crystal  space group  functional  bulk elastic modulus [GPa]  experiment
kagome-staircase nickel orthovanadate  -  r2SCAN+rVV10  150  bulk modulus = 139 GPa (orthorhombic kagome staircase, 300 K, high-pressure synchrotron powder XRD)
cubic rhodium triantimonide  No. 204  vdW-DF2  64  bulk modulus = 95 GPa (skutterudite)
α-titanium  No. 194  optB86b-vdW  117  bulk modulus = 114 GPa (hcp alpha phase, compression experiment)
zinc-blende indium arsenide  -  PET-MAD, Reuss's bound at 300 K, on a structure that the potential relaxed and DFT didn't  54  bulk modulus = 57.9 GPa (from measured elastic constants)
rock-salt AgBr  Fm-3m  PBE  39  bulk modulus = 40.6 GPa (rock salt, single crystal, from stiffness constants)
akermanite dicalcium magnesium disilicate  -  r2SCAN0  101  bulk modulus = 93.5 GPa (powder, synchrotron X-ray diffraction)
CuAs2O4  P42/mbc  vdW-DF2, Reuss's bound, as under hydrostatic pressure  22  -
LaRu4Sb12  Im-3  r2SCAN  104  bulk modulus = 98 GPa (filled skutterudite)
monoclinic manganese tetraboride  No. 14  rVV10  268  bulk modulus = 254 GPa (monoclinic, Peierls-distorted, synchrotron powder X-ray diffraction in diamond anvil cell)
monoclinic potassium lead chloride  No. 14  revPBE  7  -
orthorhombic barium manganese fluoride  No. 36  HSE06+D3, Reuss's bound, as under hydrostatic pressure  54  -
chalcopyrite copper gallium sulfide  No. 122  rev-vdW-DF2, under hydrostatic pressure  79  bulk modulus = 96 GPa